Calculations on Cu₂ZnTiS₄ (space group No. 121) (temperature: 300) with Boltzmann equation in PET-MAD, on a structure that the potential relaxed and DFT didn't yield a wave-like tunneling fraction of κ_L at 300 K from the Boltzmann transport equation with a machine learning potential of 3 %, a four-phonon scattering fraction for heat-carrying phonons at 300 K (BTE, MLIP) of 26 % and a phonon MFP at 50% of cumulative κ_L at 300 K from the Boltzmann transport equation with an MLIP of 89.3 nm.
Calculations on K₂Ni₃S₄ (space group No. 70) (temperature: 300) with Boltzmann equation in PET-OMat, on a structure that the potential relaxed and DFT didn't yield a wave-like tunneling fraction of κ_L at 300 K from the Boltzmann transport equation with a machine learning potential of 9 %, a four-phonon scattering fraction for heat-carrying phonons at 300 K (BTE, MLIP) of 18 % and a phonon MFP at 50% of cumulative κ_L at 300 K from the Boltzmann transport equation with an MLIP of 6.8 nm.
Calculations on Ba₂GaTaO₆ (space group No. 225) (temperature: 300) with Boltzmann equation in PET-MAD, on a structure that the potential relaxed and DFT didn't yield a wave-like tunneling fraction of κ_L at 300 K from the Boltzmann transport equation with a machine learning potential of 4 %, a four-phonon scattering fraction for heat-carrying phonons at 300 K (BTE, MLIP) of 5 %, a phonon MFP at 50% of cumulative κ_L at 300 K from the Boltzmann transport equation with an MLIP of 30.7 nm, a κ_L along a at 300 K (MLIP, BTE) of 9.61 W/mK, a κ_L along b at 300 K (BTE, MLIP) of 9.61 W/mK and a c-axis lattice thermal conductivity at 300 K from the Boltzmann transport equation with a machine-learned potential of 9.61 W/mK.
Calculations on CsPdTe2 (space group Cmce) (temperature: 300) with Boltzmann equation in PET-MAD, on a structure that the potential relaxed and DFT didn't yield a wave-like tunneling fraction of κ_L at 300 K from the Boltzmann transport equation with a machine learning potential of 44 %, a four-phonon scattering fraction for heat-carrying phonons at 300 K (BTE, MLIP) of 12 %, a phonon MFP at 50% of cumulative κ_L at 300 K from the Boltzmann transport equation with an MLIP of 3.2 nm, a κ_L along a at 300 K (MLIP, BTE) of 0.17 W/mK, a κ_L along b at 300 K (BTE, MLIP) of 0.24 W/mK and a c-axis lattice thermal conductivity at 300 K from the Boltzmann transport equation with a machine-learned potential of 0.28 W/mK.
With Boltzmann equation in PET-MAD, on a structure that the potential relaxed and DFT didn't, we obtain for CuBe2BS4 (space group I-42m) (temperature: 300) a wave-like tunneling fraction of κ_L at 300 K from the Boltzmann transport equation with a machine learning potential of 1 %, a four-phonon scattering fraction for heat-carrying phonons at 300 K (BTE, MLIP) of 8 % and a phonon MFP at 50% of cumulative κ_L at 300 K from the Boltzmann transport equation with an MLIP of 167.1 nm.
With Boltzmann equation in PET-MAD, on a structure that the potential relaxed and DFT didn't, we obtain for Bi₂MgHfO₆ (space group No. 14) (temperature: 300) a wave-like tunneling fraction of κ_L at 300 K from the Boltzmann transport equation with a machine learning potential of 33 %, a four-phonon scattering fraction for heat-carrying phonons at 300 K (BTE, MLIP) of 19 % and a phonon MFP at 50% of cumulative κ_L at 300 K from the Boltzmann transport equation with an MLIP of 3.5 nm.
Calculations on FeTe₂ (iron ditelluride) (space group No. 205) (temperature: 300) with Boltzmann equation in PET-MAD, on a structure that the potential relaxed and DFT didn't yield a wave-like tunneling fraction of κ_L at 300 K from the Boltzmann transport equation with a machine learning potential of 2 %, a four-phonon scattering fraction for heat-carrying phonons at 300 K (BTE, MLIP) of 2 %, a phonon MFP at 50% of cumulative κ_L at 300 K from the Boltzmann transport equation with an MLIP of 77.0 nm, a κ_L along a at 300 K (MLIP, BTE) of 11.80 W/mK, a κ_L along b at 300 K (BTE, MLIP) of 11.80 W/mK and a c-axis lattice thermal conductivity at 300 K from the Boltzmann transport equation with a machine-learned potential of 11.80 W/mK. In experiments on FeTe2 (Pnnm), the thermal conductivity is 3.36 W/(m K) (polycrystal, 300 K, measured total).
Calculations on Na₅Mg₇Ag₂Sb₇ (space group No. 6) (temperature: 300) with Boltzmann equation in PET-MAD, on a structure that the potential relaxed and DFT didn't yield a wave-like tunneling fraction of κ_L at 300 K from the Boltzmann transport equation with a machine learning potential of 32 %, a four-phonon scattering fraction for heat-carrying phonons at 300 K (BTE, MLIP) of 16 %, a phonon MFP at 50% of cumulative κ_L at 300 K from the Boltzmann transport equation with an MLIP of 15.8 nm, a κ_L along a at 300 K (MLIP, BTE) of 0.45 W/mK, a κ_L along b at 300 K (BTE, MLIP) of 0.60 W/mK and a c-axis lattice thermal conductivity at 300 K from the Boltzmann transport equation with a machine-learned potential of 0.45 W/mK.
With Boltzmann equation in PET-MAD, on a structure that the potential relaxed and DFT didn't, we obtain for LaWN₃ (lanthanum tungsten nitride) (space group No. 33) (temperature: 300) a wave-like tunneling fraction of κ_L at 300 K from the Boltzmann transport equation with a machine learning potential of 17 %, a four-phonon scattering fraction for heat-carrying phonons at 300 K (BTE, MLIP) of 6 % and a phonon MFP at 50% of cumulative κ_L at 300 K from the Boltzmann transport equation with an MLIP of 6.0 nm.
Calculations on PbHg₂S₂Br₂ (space group No. 24) (temperature: 300) with Boltzmann equation in PET-MAD, on a structure that the potential relaxed and DFT didn't yield a wave-like tunneling fraction of κ_L at 300 K from the Boltzmann transport equation with a machine learning potential of 33 %, a four-phonon scattering fraction for heat-carrying phonons at 300 K (BTE, MLIP) of 18 % and a phonon MFP at 50% of cumulative κ_L at 300 K from the Boltzmann transport equation with an MLIP of 8.3 nm.
With Boltzmann equation in PET-MAD, on a structure that the potential relaxed and DFT didn't, we obtain for Mg2PbP2 (space group P-3m1) (temperature: 300) a wave-like tunneling fraction of κ_L at 300 K from the Boltzmann transport equation with a machine learning potential of 13 %, a four-phonon scattering fraction for heat-carrying phonons at 300 K (BTE, MLIP) of 27 % and a phonon MFP at 50% of cumulative κ_L at 300 K from the Boltzmann transport equation with an MLIP of 2.2 nm.
Calculations on NaZn₂ScS₄ (space group No. 164) (temperature: 300) with Boltzmann equation in PET-MAD, on a structure that the potential relaxed and DFT didn't yield a wave-like tunneling fraction of κ_L at 300 K from the Boltzmann transport equation with a machine learning potential of 3 %, a four-phonon scattering fraction for heat-carrying phonons at 300 K (BTE, MLIP) of 7 % and a phonon MFP at 50% of cumulative κ_L at 300 K from the Boltzmann transport equation with an MLIP of 21.8 nm.
Calculations on BaPt2O4 (space group Pnma) (temperature: 300) with Boltzmann equation in PET-MAD, on a structure that the potential relaxed and DFT didn't yield a wave-like tunneling fraction of κ_L at 300 K from the Boltzmann transport equation with a machine learning potential of 2 %, a four-phonon scattering fraction for heat-carrying phonons at 300 K (BTE, MLIP) of 4 % and a phonon MFP at 50% of cumulative κ_L at 300 K from the Boltzmann transport equation with an MLIP of 22.1 nm.
With Boltzmann equation in PET-MAD, on a structure that the potential relaxed and DFT didn't, we obtain for RbZnAlP2 (space group P63mc) (temperature: 300) a wave-like tunneling fraction of κ_L at 300 K from the Boltzmann transport equation with a machine learning potential of 1 %, a four-phonon scattering fraction for heat-carrying phonons at 300 K (BTE, MLIP) of 9 % and a phonon MFP at 50% of cumulative κ_L at 300 K from the Boltzmann transport equation with an MLIP of 19.4 nm.
Calculations on Na2SrCdAs2 (space group Pmc21) (temperature: 300) with Boltzmann equation in PET-MAD, on a structure that the potential relaxed and DFT didn't yield a wave-like tunneling fraction of κ_L at 300 K from the Boltzmann transport equation with a machine learning potential of 21 %, a four-phonon scattering fraction for heat-carrying phonons at 300 K (BTE, MLIP) of 11 % and a phonon MFP at 50% of cumulative κ_L at 300 K from the Boltzmann transport equation with an MLIP of 9.2 nm.
Calculations on Y₃BN₃F₃ (space group No. 176) (temperature: 300) with Boltzmann equation in PET-MAD, on a structure that the potential relaxed and DFT didn't yield a wave-like tunneling fraction of κ_L at 300 K from the Boltzmann transport equation with a machine learning potential of 7 %, a four-phonon scattering fraction for heat-carrying phonons at 300 K (BTE, MLIP) of 5 % and a phonon MFP at 50% of cumulative κ_L at 300 K from the Boltzmann transport equation with an MLIP of 27.7 nm.
Calculations on Na₂PbCdO₄ (space group No. 13) (temperature: 300) with Boltzmann equation in PET-MAD, on a structure that the potential relaxed and DFT didn't yield a wave-like tunneling fraction of κ_L at 300 K from the Boltzmann transport equation with a machine learning potential of 11 %, a four-phonon scattering fraction for heat-carrying phonons at 300 K (BTE, MLIP) of 7 % and a phonon MFP at 50% of cumulative κ_L at 300 K from the Boltzmann transport equation with an MLIP of 25.5 nm.
With Boltzmann equation in PET-MAD, on a structure that the potential relaxed and DFT didn't, we obtain for CaHgSn₂O₆ (space group No. 11) (temperature: 300) a wave-like tunneling fraction of κ_L at 300 K from the Boltzmann transport equation with a machine learning potential of 14 %, a four-phonon scattering fraction for heat-carrying phonons at 300 K (BTE, MLIP) of 7 % and a phonon MFP at 50% of cumulative κ_L at 300 K from the Boltzmann transport equation with an MLIP of 9.9 nm.
Calculations on CsCo₂VS₆ (space group No. 8) (temperature: 300) with Boltzmann equation in PET-MAD, on a structure that the potential relaxed and DFT didn't yield a wave-like tunneling fraction of κ_L at 300 K from the Boltzmann transport equation with a machine learning potential of 13 %, a four-phonon scattering fraction for heat-carrying phonons at 300 K (BTE, MLIP) of 5 % and a phonon MFP at 50% of cumulative κ_L at 300 K from the Boltzmann transport equation with an MLIP of 9.2 nm.
With Boltzmann equation in PET-MAD, on a structure that the potential relaxed and DFT didn't, we obtain for RhAsS (space group No. 31) (temperature: 300) a wave-like tunneling fraction of κ_L at 300 K from the Boltzmann transport equation with a machine learning potential of 0.0 %, a four-phonon scattering fraction for heat-carrying phonons at 300 K (BTE, MLIP) of 3 % and a phonon MFP at 50% of cumulative κ_L at 300 K from the Boltzmann transport equation with an MLIP of 120.5 nm.
Calculations on LiAlSi₂S₆ (space group No. 9) (temperature: 300) with Boltzmann equation in PET-MAD, on a structure that the potential relaxed and DFT didn't yield a wave-like tunneling fraction of κ_L at 300 K from the Boltzmann transport equation with a machine learning potential of 22 %, a four-phonon scattering fraction for heat-carrying phonons at 300 K (BTE, MLIP) of 27 % and a phonon MFP at 50% of cumulative κ_L at 300 K from the Boltzmann transport equation with an MLIP of 14.4 nm.
With Boltzmann equation in PET-MAD, on a structure that the potential relaxed and DFT didn't, we obtain for PdB₂S₄ (space group No. 87) (temperature: 300) a wave-like tunneling fraction of κ_L at 300 K from the Boltzmann transport equation with a machine learning potential of 0.0 %, a four-phonon scattering fraction for heat-carrying phonons at 300 K (BTE, MLIP) of 3 % and a phonon MFP at 50% of cumulative κ_L at 300 K from the Boltzmann transport equation with an MLIP of 125.9 nm.
With Boltzmann equation in PET-MAD, on a structure that the potential relaxed and DFT didn't, we obtain for Rh₂S₃ (rhodium sesquisulfide) (space group No. 167) (temperature: 300) a wave-like tunneling fraction of κ_L at 300 K from the Boltzmann transport equation with a machine learning potential of 1 %, a four-phonon scattering fraction for heat-carrying phonons at 300 K (BTE, MLIP) of 3 % and a phonon MFP at 50% of cumulative κ_L at 300 K from the Boltzmann transport equation with an MLIP of 88.3 nm.
With Boltzmann equation in PET-MAD, on a structure that the potential relaxed and DFT didn't, we obtain for LaThN₂Cl (space group No. 156) (temperature: 300) a wave-like tunneling fraction of κ_L at 300 K from the Boltzmann transport equation with a machine learning potential of 1 %, a four-phonon scattering fraction for heat-carrying phonons at 300 K (BTE, MLIP) of 7 % and a phonon MFP at 50% of cumulative κ_L at 300 K from the Boltzmann transport equation with an MLIP of 32.9 nm.
With Boltzmann equation in PET-MAD, on a structure that the potential relaxed and DFT didn't, we obtain for Rb2Pd3Se4 (space group Fddd) (temperature: 300) a wave-like tunneling fraction of κ_L at 300 K from the Boltzmann transport equation with a machine learning potential of 10 %, a four-phonon scattering fraction for heat-carrying phonons at 300 K (BTE, MLIP) of 17 % and a phonon MFP at 50% of cumulative κ_L at 300 K from the Boltzmann transport equation with an MLIP of 7.5 nm.
Calculations on K₂GeTeO₆ (space group No. 146) (temperature: 300) with Boltzmann equation in PET-MAD, on a structure that the potential relaxed and DFT didn't yield a wave-like tunneling fraction of κ_L at 300 K from the Boltzmann transport equation with a machine learning potential of 4 %, a four-phonon scattering fraction for heat-carrying phonons at 300 K (BTE, MLIP) of 5 % and a phonon MFP at 50% of cumulative κ_L at 300 K from the Boltzmann transport equation with an MLIP of 35.7 nm.
Calculations on KScSn (space group No. 216) (temperature: 300, grain: 50) with Boltzmann equation in PET-MAD, on a structure that the potential relaxed and DFT didn't yield a wave-like tunneling fraction of κ_L at 300 K from the Boltzmann transport equation with a machine learning potential of 10 %, a four-phonon scattering fraction for heat-carrying phonons at 300 K (BTE, MLIP) of 26 %, a phonon MFP at 50% of cumulative κ_L at 300 K from the Boltzmann transport equation with an MLIP of 17.0 nm and a mean LTC in 50 nm grains at 300 K from Boltzmann transport calculations using a machine-learned force field of 0.74 W/mK.
Calculations on wolframite InTaO4 (space group P2/c) (temperature: 300, grain: 20) with Boltzmann equation in PET-MAD, on a structure that the potential relaxed and DFT didn't yield a wave-like tunneling fraction of κ_L at 300 K from the Boltzmann transport equation with a machine learning potential of 3 %, a four-phonon scattering fraction for heat-carrying phonons at 300 K (BTE, MLIP) of 4 %, a phonon MFP at 50% of cumulative κ_L at 300 K from the Boltzmann transport equation with an MLIP of 43.1 nm and a mean LTC in 20 nm grains at 300 K from Boltzmann transport calculations using a machine-learned force field of 4.97 W/mK.
Calculations on LaRhS₃ (space group No. 63) (temperature: 300) with Boltzmann equation in PET-MAD, on a structure that the potential relaxed and DFT didn't yield a wave-like tunneling fraction of κ_L at 300 K from the Boltzmann transport equation with a machine learning potential of 2 %, a four-phonon scattering fraction for heat-carrying phonons at 300 K (BTE, MLIP) of 8 % and a phonon MFP at 50% of cumulative κ_L at 300 K from the Boltzmann transport equation with an MLIP of 46.2 nm.
With Boltzmann equation in PET-MAD, on a structure that the potential relaxed and DFT didn't, we obtain for Ga2SiAs2 (space group Imm2) (temperature: 300, grain: 50) a wave-like tunneling fraction of κ_L at 300 K from the Boltzmann transport equation with a machine learning potential of 1 %, a four-phonon scattering fraction for heat-carrying phonons at 300 K (BTE, MLIP) of 8 %, a phonon MFP at 50% of cumulative κ_L at 300 K from the Boltzmann transport equation with an MLIP of 228.7 nm and a mean LTC in 50 nm grains at 300 K from Boltzmann transport calculations using a machine-learned force field of 6.91 W/mK.
Calculations on Ag₂Zn₅P₂I₆ (space group No. 121) (temperature: 300) with Boltzmann equation in PET-MAD, on a structure that the potential relaxed and DFT didn't yield a wave-like tunneling fraction of κ_L at 300 K from the Boltzmann transport equation with a machine learning potential of 25 %, a four-phonon scattering fraction for heat-carrying phonons at 300 K (BTE, MLIP) of 18 % and a phonon MFP at 50% of cumulative κ_L at 300 K from the Boltzmann transport equation with an MLIP of 33.9 nm.
Calculations on Be₄UO₇ (space group No. 216) (temperature: 300) with Boltzmann equation in PET-OMat, on a structure that the potential relaxed and DFT didn't yield a wave-like tunneling fraction of κ_L at 300 K from the Boltzmann transport equation with a machine learning potential of 2 %, a four-phonon scattering fraction for heat-carrying phonons at 300 K (BTE, MLIP) of 3 % and a phonon MFP at 50% of cumulative κ_L at 300 K from the Boltzmann transport equation with an MLIP of 102.8 nm.